Computed values

cobalt nickel silicide Co2NiSi6 (P-3m1), -1.2% biaxial strain in the (0001) plane / DFT (PBE) / density of states within about 0.2 eV of the Fermi energy 0.245 states/eV per atom / mean biaxial stress (tension positive) -3.965 GPa
sodium tin phosphide NaSnP (P6_3mc), +3% biaxial strain in the (10-10) plane, other dimensions held / DFT (PBE) (remark: doubtful) / direction-averaged hole mass mh (harmonic mean) 0.479 m₀
corundum-type indium(III) sulfide / DFT (PBE) / volume 23 Å³ per atom [lab value: volume 21.83 Å³/atom (diffraction)]
lithium calcium antimonide LiCaSb (P4/nmm) / r2SCAN meta-GGA / E_form -1.1 eV atom⁻¹
potassium scandium vanadium phosphide KSc3VP4 (P-43m) / DFT-LDA / density of states within about 0.2 eV of the Fermi energy 1.130 states/eV per atom
tin(IV) sulfide (SnS2), 2D sheet, +1% uniaxial strain along a shortest lattice vector / DFT (PBEsol) / ionisation energy 6.8 eV
Ba2ZrTiO6 (P4/mmm), +3% uniaxial strain along [110] / r2SCAN meta-GGA (remark: doubtful) / conduction-band effective mass 0.77 m₀
aluminium phosphide (AlP) (P6_3mc), on the lattice of AlAs / DFT (PBEsol) / arithmetic mean of the Voigt and Reuss shear moduli 42.90 GPa / Young's modulus (Voigt–Reuss–Hill average) 100.9 GPa / single-crystal elastic constant C11 114.2 GPa / single-crystal elastic constant C12 25.91 GPa / single-crystal elastic constant C13 15.28 GPa
gallium(III) arsenide (GaAs) (R-3m), on the lattice of GaP / DFT (PBE) / single-crystal elastic constant C33 189.3 GPa / single-crystal elastic constant C44 31.44 GPa / Poisson's ratio (Voigt–Reuss–Hill average) 0.337 / longitudinal acoustic velocity (polycrystalline average) 5.175 km s⁻¹ / transverse elastic wave velocity in the polycrystal 2.567 km s⁻¹ / θD^el 308.8 K [lab value: unstrained GaAs (F-43m): Poisson's ratio 0.24, longitudinal speed of sound 5.24 km/s, transverse speed of sound 3.35 km/s (single crystal, 300 K, piezoelectrically active shear mode), Debye temperature 347 K (calorimetric, heat capacity from 1 to 30 K)]
silicon dioxide (SiO2) (I4/mmm), -3% uniaxial strain along [100], other dimensions held / r2SCAN meta-GGA / calculated Eg (direct) 6.059 eV [lab value: unstrained SiO2 (P42/mnm): optical gap 8.75 eV (single crystal, 290 K, optical absorption threshold)]
disilicon dinitride oxide (Si2N2O) (Imm2) / r2SCAN meta-GGA / E_form -1.8 eV atom⁻¹ [lab value: Si2N2O (sinoite, Cmc21): formation enthalpy -887.5 kJ/mol (298.15 K)]
Nb-Mn-Al compound Nb3Mn8Al (P3m1) / DFT (PBE) / density of states within about 0.4 eV of the Fermi energy 1.254 states/eV per atom / electron spin polarization in an energy window around EF 1.48 % / maximum spin magnetic moment on a single atom 0.995 Bohr magnetons
L12 MgAg3 / DFT (PBE) / E_form -0.2 eV atom⁻¹
barium calcium titanium oxide BaCaTi2O6 (P4/mmm), +1.5% biaxial strain in the (001) plane / DFT (PBEsol) / cell parameter a 3.977 Å / unit-cell edge length c 7.748 Å / ρ_calc 5.003 g/cm3 / mean nearest-neighbour distance 2.110 Å / shortest bond length from Ba to its first coordination sphere 2.812 Å / longest Ba bond length in the first coordination shell 2.852 Å
Li4PH (I4_1/a) / DFT (PBEsol) / single-crystal elastic constant C13 18.59 GPa / single-crystal elastic constant C33 78.08 GPa / single-crystal elastic constant C44 22.75 GPa / Poisson's ratio (Voigt–Reuss–Hill average) 0.300 / longitudinal acoustic velocity (polycrystalline average) 6.460 km s⁻¹ / transverse elastic wave velocity in the polycrystal 3.452 km s⁻¹
theta-dinickel silicide (P6_3/mmc) / DFT (PBE) / density of states within about 0.2 eV of the Fermi energy 0.548 states/eV per atom
nickel tin antimonide Ni3Sn2Sb2 (C2/m), +3% uniaxial strain along [001], other dimensions held / DFT (PBE) / calculated VBM–CBM gap 0.0 eV
aluminum cadmium sulfide Al2CdS4 (Fd-3m), at 1.5 GPa / HSE06@PBE / calculated VBM–CBM gap 3.5 eV [lab value: Al2CdS4 (I-4) at ambient pressure: band gap 3.82 eV (single crystal, 295 K, transmittance and reflectance)]
GeSi2O6 (C222), at 9 GPa / DFT (PBEsol) / calculated VBM–CBM gap 4.6 eV
Zn2SnGeO6 (R3) / DFT (PBEsol) / calculated Eg (direct) 1.116 eV
Al8PAs6Sb (Pmm2) / DFT (PBEsol) (remark: doubtful) / direction-averaged hole mass mh (harmonic mean) 0.422 m₀
silver thallium telluride AgTlTe (Pnma) / DFT (PBEsol) / E_form -0.2 eV atom⁻¹ [lab value: formation enthalpy -0.22 eV/atom (298 K, EMF)]
lithium manganate (LiMn2O4) (Imma) / PBE+U / maximum spin magnetic moment on a single atom 3.890 Bohr magnetons
MoP (P63/mmc) / DFT (PBEsol) / density of states within about 0.2 eV of the Fermi energy 0.431 states/eV per atom
Ti-Ta compound Ti2Ta (P3m1) / r2SCAN+rVV10 (remark: doubtful: this method may have relaxed the cell to another structure than the given one) / E_form 0.1 eV atom⁻¹
titanium tantalum oxide TiTaO4 (P-42_1m), -2.25% biaxial strain in the (001) plane / AM05 / volume 11 Å³ per atom
Cu-In-Sn compound CuIn2Sn2 (C2/c), -0.5% biaxial strain in the (100) plane / DFT (PBEsol) / density of states within about 0.2 eV of the Fermi energy 0.393 states/eV per atom / mean biaxial stress (tension positive) -0.558 GPa
α-AlF3 (R-3c) / RPBE (remark: doubtful) / direction-averaged hole mass mh (harmonic mean) 2.916 m₀
Ga2AlAs3 (Cc) / DFT (PBEsol) / calculated VBM–CBM gap 0.9 eV
niobium tungsten selenide NbWSe4 (P-6m2) / PBE+D3(BJ) / cell parameter a 3.348 Å / unit-cell edge length c 12.66 Å / ρ_calc 8.010 g/cm3 / mean nearest-neighbour distance 2.563 Å / shortest bond length from W to its first coordination sphere 2.546 Å / longest W bond length in the first coordination shell 2.546 Å
Ga4Sb3P (P-43m) / CHGNet 0.3.0 (machine-learned potential) / volume 27 Å³ per atom
hafnium cobalt nickel silicide HfCoNiSi2 (I-4m2), +3.6% shear strain between [001] and [110] / DFT (PBE) / net magnetization 0.2 Bohr magnetons per atom